| formula | symmetry | measured | method | elastic shear modulus [GPa] | E-modulus [GPa] |
|---|---|---|---|---|---|
| Li1 N4 P1 Si1 Zn1 | I-4, no. 82 | - | r2SCAN | 117 | 291 |
| I1 Mg2 Sb3 | C2/c, no. 15 | - | r2SCAN+rVV10 | 14 | 35 |
| Hf5 Si3 | P6_3/mcm, no. 193 | - | r2SCAN | 95 | 235 |
| orthorhombic molybdenum hemicarbide | - | shear modulus 139 GPa (ultrasonic pulse-echo), Young's modulus 351 GPa (ultrasonic pulse-echo) | r2SCAN | 156 | 401 |
| Al1 Mg2 Rh4 V1 | Fd-3m, no. 227 | - | r2SCAN | 96 | 245 |
| stannous phosphite | Cc, no. 9 | - | r2SCAN | 15 | 33 |
| Lu6 N20 Zr13 | R-3m, no. 166 | - | r2SCAN | 144 | 357 |
| Mo13 Pd1 S26 | R3, no. 146 | - | r2SCAN+rVV10 | 32 | 81 |
| Al1 In1 N2 | Cm, no. 8 | - | r2SCAN+rVV10 | 84 | 218 |
| B6 Np1 O12 | C2/c, no. 15 | - | r2SCAN+rVV10 | 30 | 75 |
| C2A | Pmna, no. 53 | - | r2SCAN | 89 | 223 |
| Cs3CoFeWN4 | P-1 | - | r2SCAN | 9 | 25 |